ordered Sn0.5Ge0.5Pb6 [R3m] / DFT-PBEsol / ρ_calc: 8.075 g/cm³ / mean nearest-neighbour (NN) spacing: 2.917 angstrom / unit-cell edge length a: 4.799 angstrom / cell length c: 82.84 angstrom / average Pb-site bond length (4 nearest neighbors): 2.959 angstrom
CrTi2N3 [Immm], (001) in-plane biaxial strain of -0.8% / DFT-PBEsol / maximum distance from Cr to its first-shell neighbors: 2.072 angstrom / lattice strain Δd/d0 of the (001) planes: 0.600 %
ferroelectric lithium niobate [R3c] / DFT-PBEsol / static relative permittivity: 38.5 [observed: static permittivity = 28 (single crystal, 298 K, component along modulating field)]
chromium(III) chloride, freestanding sheet / HSE03 / ionization energy: 8.50 eV
zinc metavanadate [C2] / PBE0 / calculated minimum vertical band gap: 4.948 eV [observed: ZnV2O6 (C2/m): smallest direct gap = 2.6 eV (powder, diffuse reflectance)]
PbAg2Si [P6_3/mmc] / DFT-PBEsol / ρ_calc: 8.695 g/cm³ / mean nearest-neighbour (NN) spacing: 2.803 angstrom / unit-cell edge length a: 4.837 angstrom / cell length c: 8.501 angstrom / average Ag-site bond length (11 nearest neighbors): 3.077 angstrom
ZrTi6N7 [C2/m], +1.6% biaxial strain in the (001) plane / DFT-r2SCAN / electronic density of states near the Fermi level (within about 0.4 eV): 0.418 states/eV per atom / strain energy Es: 8.517 meV atom⁻¹ / mean biaxial stress (tension positive): 8.636 GPa
MoSSe [P-3m1] / DFT (LDA) / V/N: 18.1 Å³ per atom